Calculated properties

PBEsol run on WNi₂ (Cmcm) finished: softest optical mode frequency at q = 0 (negative if unstable) = 129.6 1/cm, total EPC strength λ = 0.183, electron mean free path (EMFP) at room temperature = 10.52 nm
MACE-MPA-0 (machine-learned potential) run on Cs6OTeS (P3m1) finished: formation energy per atom = -1.0 eV/atom
r2SCAN run on Y2MnV3Al4C2 (Fmmm) (remark: not the ground state) finished: mass per unit volume = 4.582 g/cm³, mean nearest-neighbour (NN) spacing = 2.331 Å, cell length a = 8.065 Å, b lattice parameter = 8.086 Å, unit-cell parameter c = 11.50 Å, average distance from the V site to its 2 nearest neighbors = 2.026 Å
BEEF-vdW run on W₈Al₃C (P422) finished: atomic volume = 15 A^3/atom
HSE06 run on Cs3KS2 (P-4m2) finished: calculated band gap Eg = 2.8 eV
r2SCAN run on Cs₂Rb₂K₃NaS₄ (Fmm2) finished: softest optical mode frequency at q = 0 (negative if unstable) = 39.67 1/cm, average ε∞ = 3.303, static refractive index n(0) averaged over directions = 1.817
PBEsol run on PbMg₂HgTe₄ (P2/m) finished: highest Γ-point phonon frequency of the simulation cell = 228.1 1/cm
r2SCAN run on CoCu8 (I4/mmm) finished: magnetic moment = 0.2 μB per atom
PBEsol run on Rh₃Cu₆In₂Sn (C2/m) finished: formation energy per atom = -0.2 eV/atom
PBEsol run on NaTlS2 (R3m) finished: formation energy per atom = -0.5 eV/atom
PBEsol run on Cu₂B₂STe₂Se (C2) finished: vL (polycrystal) = 5.008 km/s, polycrystalline transverse sound velocity = 2.739 km/s, θD from elastic constants = 347.5 K
HSE06 run on Lu₂TeS (R3̄m) finished: density of electronic states g(E) within roughly 0.2 eV on either side of the Fermi level = 0.229 states/eV per atom, average vF = 4.175 10⁵ m/s
HSE06+D3 run on InAlCl6 (C2), +0.5% biaxial strain in the (001) plane finished: softest optical mode frequency at q = 0 (negative if unstable) = 83.94 1/cm
r2SCAN run on famatinite (Cu₃SbS₄) finished: softest optical mode frequency at q = 0 (negative if unstable) = 73.16 1/cm, average κL at room temperature = 6.415 W/mK, κph(300 K) perpendicular to the c axis = 6.698 W/mK, lattice thermal conductivity parallel to c (300 K) = 5.849 W/mK, average κL at room temperature (isotopically pure) = 6.461 W/mK; vs expt.: thermal conductivity 3.4 W/(m K) (polycrystal, 98% dense, 300 K, laser flash), thermal conductivity 2.7 W/(m K) (300 K), thermal conductivity 2.7 W/(m K) (famatinite, 300 K)
PBEsol run on Ca2NI (P63/mmc), at 0.5 GPa (remark: without LO-TO splitting) finished: highest Γ-point phonon frequency = 467 1/cm
PET-MAD-S 1.6+D3(BJ) (machine-learned potential) run on In₂SeS (R3m) finished: softest optical mode frequency at q = 0 (negative if unstable) = 39.41 1/cm
r2SCAN run on Zn₃PbTe₄ (P4̄3m) (remark: doubtful: the gap is so narrow that the bands may be inverted) finished: electron effective mass m* = 0.16 m_e
PBEsol run on RbC₂N₂Br (C2/m) finished: formation energy per atom = 0.1 eV/atom
r2SCAN+D3(BJ)-ATM run on Bi₂Si₂O₇ (C2/m), at 3 GPa (remark: without LO-TO splitting) finished: highest Γ-point phonon frequency = 1045 1/cm
HSE06 run on Ti2GaGe3 (Amm2) finished: atomic volume = 16 A^3/atom
PBEsol run on TaRhAl (Imma) finished: formation energy per atom = -0.6 eV/atom
PET-OMAD-S (machine-learned potential) run on ZrNbV4 (F-43m), +1% uniaxial strain along [111] (remark: without LO-TO splitting) finished: highest Γ-point phonon frequency = 319 1/cm
AM05 run on BeZn₂Te₃ (Imm2) (remark: doubtful: it includes the strain energy of another functional's geometry) finished: formation energy per atom = -0.4 eV/atom
HSE06 run on GaAlN₂ (Pmmn) finished: calculated band gap Eg = 3.5 eV